Computed values

With PET-OMAD-S+D3(BJ) (machine-learned potential), we obtain for Ga7AlP3As5 (Cm) (-1.6% biaxial strain in the (001) plane) an average volume per atom of 20.7 Å^3/atom.

Calculations on ordered Ge0.75Si0.25 (P3m1, No. 156) with PBE yield an average volume per atom of 23.0 Å^3/atom.

With PBE, we obtain for HgAlInS2Se2 (C2, No. 5) an average volume per atom of 26.7 Å^3/atom.

With PBE+D3(BJ), we obtain for RbIF2 (R-3m, No. 166) an average volume per atom of 25.4 Å^3/atom.

With MACE-MPA-0 (machine-learned potential), we obtain for SrCaHf2O6 (I-42m) an average volume per atom of 13.5 Å^3/atom.

With PBEsol, we obtain for TiNi4Al (F-43m, No. 216) an average volume per atom of 11.8 Å^3/atom.

In the lab, SrZrO3 (Pnma) at ambient pressure shows a volume of 13.79 Å³/atom (diffraction). Calculations on cubic perovskite SrZrO3 (at a pressure of 7.5 GPa) with PBEsol yield an average volume per atom of 13.6 Å^3/atom.

With PBE, we obtain for VMoC2 (P4/mmm, No. 123) ((110)-plane biaxial strain: +0.75%) an average volume per atom of 9.9 Å^3/atom.